Computed values

[PBE+D3(BJ)] 14H-SiC, -0.8% biaxial strain in the (0001) plane: direction-averaged hole mass mh (harmonic mean) = 0.745 m0; vs expt.: unstrained SiC (4H, P63mc): hole mass 1 m_e (300 K)
[DFT-PBEsol] monoclinic BaAl₂ZrO₆ (space group P2₁/m), at 6 GPa (remark: doubtful): direction-averaged hole mass mh (harmonic mean) = 1.328 m0
[GFN1-xTB (tight binding)] WMo2S6 (space group P3m1), -2% uniaxial strain along [11-20] (remark: doubtful: it relaxed to a cell whose proportions differ from the given one's by over 8%): direction-averaged hole mass mh (harmonic mean) = 0.804 m0, total energy per atom referenced to zero strain = 3.599 meV per atom, σ_uniaxial (tensile > 0) = -3.424 GPa
[mBJ] orthorhombic ZrSi₂O₆ (space group C222) (remark: doubtful): direction-averaged hole mass mh (harmonic mean) = 3.284 m0
[DFT (r2SCAN)] rhombohedral RbNbN₂ (space group R3̄m): direction-averaged hole mass mh (harmonic mean) = 0.337 m0
[DFT-PBEsol] rhombohedral Mg₂AsI (space group R3m) (remark: doubtful): direction-averaged hole mass mh (harmonic mean) = 0.313 m0
[rev-vdW-DF2] trigonal Sn₃S₂Se₄ (space group P3̄m1): direction-averaged hole mass mh (harmonic mean) = 0.541 m0
[PW91] trigonal Cd₄SeTe₃ (space group P3m1), +2% biaxial strain in the (0001) plane, other dimensions held: direction-averaged hole mass mh (harmonic mean) = 0.123 m0
[rev-vdW-DF2] orthorhombic SrTiO₃ (space group Imma) (remark: doubtful): direction-averaged hole mass mh (harmonic mean) = 1.432 m0
[DFT-PBE] HfMoO5 (space group Pm), +3% biaxial strain in the (001) plane, other dimensions held: direction-averaged hole mass mh (harmonic mean) = 2.325 m0, total energy per atom referenced to zero strain = 21.30 meV per atom, average in-plane stress (tensile positive) = 7.625 GPa
[DFT (LDA)] rhombohedral Zn₃InScO₆ (space group R3m), on the lattice of Zn3InGaO6: direction-averaged hole mass mh (harmonic mean) = 1.006 m0
[DFT-PBEsol] NaSbF6 (space group Fm-3m), +1.6% uniaxial strain along [110] (remark: doubtful): direction-averaged hole mass mh (harmonic mean) = 5.344 m0
[DFT-PBEsol] Mg2YTaO6 (space group P4/mmm) (remark: doubtful): direction-averaged hole mass mh (harmonic mean) = 1.916 m0
[PW91] tetragonal Au₈O₃S (space group P4̄2m): direction-averaged hole mass mh (harmonic mean) = 0.269 m0
[DFT-PBE] NaMnBi (space group P4/nmm): direction-averaged hole mass mh (harmonic mean) = 0.265 m0, highest spin moment of any atom = 3.715 μB; vs expt.: ordered moment 4.5 μB (powder, for Mn, 16 K, neutron diffraction)
[DFT (LDA)] trigonal Mo₄Se₅Te₃ (space group P3m1): direction-averaged hole mass mh (harmonic mean) = 1.159 m0
[SCAN] RbCdF3 (space group Pm-3m), on the lattice of CsCdF3 (remark: doubtful): direction-averaged hole mass mh (harmonic mean) = 0.957 m0
[TASK] AlGaN2 (space group P3m1), -1.5% uniaxial strain along [1-100], other dimensions held: direction-averaged hole mass mh (harmonic mean) = 0.641 m0
[DFT-PBE] trigonal PbCdTe₂ (space group P3m1) (remark: doubtful): direction-averaged hole mass mh (harmonic mean) = 0.519 m0
[DFT-PBEsol] cubic SnZn₃Zr₄O₁₂ (space group Im3̄): direction-averaged hole mass mh (harmonic mean) = 4.787 m0, Hill-averaged shear modulus GH = 77.76 GPa, VRH-averaged elastic modulus E = 206.0 GPa, elastic modulus C11 = 338.7 GPa, elastic modulus C12 = 123.8 GPa
[DFT-PBEsol] rhombohedral YLuScAlO₆ (space group R3): direction-averaged hole mass mh (harmonic mean) = 1.887 m0
[PBE+U] tetragonal MgTiO₃ (space group P4mm), at 10 GPa (remark: doubtful): direction-averaged hole mass mh (harmonic mean) = 1.504 m0
[DFT (r2SCAN)] orthorhombic Zn₅SSe₂Te₂ (space group Imm2), -1.6% uniaxial strain along [100]: direction-averaged hole mass mh (harmonic mean) = 0.279 m0, total energy per atom referenced to zero strain = 1.670 meV per atom, σ_uniaxial (tensile > 0) = -1.328 GPa
[optB88-vdW] rhombohedral SnSi₄C₅ (space group R3m): direction-averaged hole mass mh (harmonic mean) = 0.615 m0